Simulation summary

At the r2SCAN level, Ir substituting for W in tetragonal WO3 (P4/ncc) (1 in 8) shows an a of 5.229 Å, a unit-cell parameter c of 7.876 Å, an average distance from the dopant site to its 5 nearest neighbors of 1.878 Å and a per-atom volume change ΔV/V0 of -0.567 %.
At the PBEsol level, H substituting for O in PbFCl-type EuOCl (P4/nmm) (1 in 8) shows an a of 3.899 Å, a unit-cell parameter c of 6.777 Å, an average distance from the dopant site to its 4 nearest neighbors of 2.361 Å and a per-atom volume change ΔV/V0 of 0.109 %.
At the r2SCAN level, tetragonal GaFe6V (P4/mmm, #123) (remark: doubtful) shows an a of 4.062 Å and a unit-cell parameter c of 5.880 Å.
At the r2SCAN level, B substituting for Cu in Cu2HgSnTe4 (I-42m) (1 in 8) shows an a of 6.233 Å, a unit-cell parameter c of 12.50 Å, an average distance from the dopant site to its 4 nearest neighbors of 2.342 Å and a per-atom volume change ΔV/V0 of 0.238 %.
At the r2SCAN level, tetragonal Ag2Au2Sr (I4/mmm, #139) shows an a of 4.188 Å and a unit-cell parameter c of 12.92 Å.
At the r2SCAN level, O on the N site (site 6 of 8) in trigonal Nb5Ta3N8 (P3m1, #156) (4.17% O) shows an a of 2.947 Å, a unit-cell parameter c of 23.09 Å, an average distance from the dopant site to its 6 nearest neighbors of 2.259 Å and a per-atom volume change ΔV/V0 of 0.086 %.
At the r2SCAN level, Tl on the Hg site (site 1 of 2) in orthorhombic Hg3Cd5Te8 (Fmm2, #42) (1 in 6) shows an a of 9.380 Å, a b of 18.62 Å, a unit-cell parameter c of 13.13 Å, an average distance from the dopant site to its 4 nearest neighbors of 3.032 Å and a per-atom volume change ΔV/V0 of 1.274 %.
According to r2SCAN, trigonal AlPd6La2 (P-3m1, #164) has an a of 5.779 Å, a unit-cell parameter c of 5.910 Å, a mass density of 9.164 g/cm^3, an average nearest-neighbor distance ⟨dNN⟩ of 2.592 Å and a minimum nearest-neighbour distance of 2.487 Å.
At the r2SCAN level, Pd substituting for Cu in Ti6CuZn (P4/mmm) (1 in 4) shows an a of 3.983 Å, a unit-cell parameter c of 7.999 Å, an average distance from the dopant site to its 12 nearest neighbors of 2.851 Å and a per-atom volume change ΔV/V0 of 0.642 %.
According to r2SCAN, In on the Zn site in LN-type zinc metatitanate (1 in 8) has an a of 5.113 Å, a unit-cell parameter c of 13.79 Å, an average distance from the dopant site to its 6 nearest neighbors of 2.168 Å and a per-atom volume change ΔV/V0 of 1.421 %.
According to r2SCAN, wolframite-type magnesium wolframate (P2/c, #13) has an a of 4.680 Å, a b of 5.683 Å and a unit-cell parameter c of 4.936 Å. Measurements on it find a = 4.689, b = 5.675, c = 4.929 Å (on the paper's own axes).
According to PBEsol, monoclinic Pb5S3Se2 (C2/m, #12) has an a of 14.02 Å, a b of 4.230 Å and a unit-cell parameter c of 10.37 Å.
At the r2SCAN level, TiVAl2 (I4/mmm) shows an a of 3.873 Å, a unit-cell parameter c of 8.008 Å, a mass density of 4.223 g/cm^3, an average nearest-neighbor distance ⟨dNN⟩ of 2.739 Å and a minimum nearest-neighbour distance of 2.739 Å.
According to r2SCAN, triclinic Ni3PdTiZr2As4 (P1, #1) has an a of 3.795 Å, a b of 6.405 Å and a unit-cell parameter c of 7.300 Å.
According to r2SCAN, rhombohedral Ir3Hf2Sc2 (R-3m, #166) has an a of 4.542 Å and a unit-cell parameter c of 22.33 Å.
According to r2SCAN, Pd substituting for Si in beta-MoSi2 (P6222) (1 in 18) has an a of 4.644 Å, a unit-cell parameter c of 6.507 Å, an average distance from the dopant site to its 10 nearest neighbors of 2.634 Å and a per-atom volume change ΔV/V0 of 1.512 %.
At the r2SCAN+rVV10 level, TlCdF2Br (P4mm) shows an a of 4.220 Å, a unit-cell parameter c of 6.623 Å, a mass density of 6.121 g/cm^3, an average nearest-neighbor distance ⟨dNN⟩ of 2.403 Å and an average interlayer spacing of 6.623 Å.
According to r2SCAN, B substituting for C in Zr4CN3 (P4/mmm) (1 in 4) has an a of 3.271 Å, a unit-cell parameter c of 9.274 Å, an average distance from the dopant site to its 6 nearest neighbors of 2.323 Å and a per-atom volume change ΔV/V0 of 0.718 %.
At the PBEsol level, trigonal Bi2Na5Cs (P3m1, #156) shows an a of 5.448 Å and a unit-cell parameter c of 11.30 Å.
According to HSE06, W substituting for Y in Y2Si2O7 (P21/m) (1 in 8) has an a of 5.026 Å, a b of 8.025 Å, a unit-cell parameter c of 7.304 Å and a per-atom volume change ΔV/V0 of -1.460 %.
According to r2SCAN, monoclinic Al2Ga2P3Sb (Pm, #6) has an a of 5.625 Å, a b of 3.978 Å and a unit-cell parameter c of 7.967 Å.
At the r2SCAN level, hexagonal NiMg5 (P-62m, #189) shows an a of 5.251 Å and a unit-cell parameter c of 4.759 Å.
At the PBEsol level, tetragonal NiPd3Co2Fe6 (P4mm, #99) shows an a of 2.664 Å and a unit-cell parameter c of 20.46 Å.
At the r2SCAN level, Si on the Ga site in orthorhombic AlGa2In3As6 (Pmm2, #25) (1 in 4) shows an a of 4.194 Å, a b of 12.48 Å, a unit-cell parameter c of 5.874 Å, an average distance from the dopant site to its 4 nearest neighbors of 2.421 Å and a per-atom volume change ΔV/V0 of 0.500 %.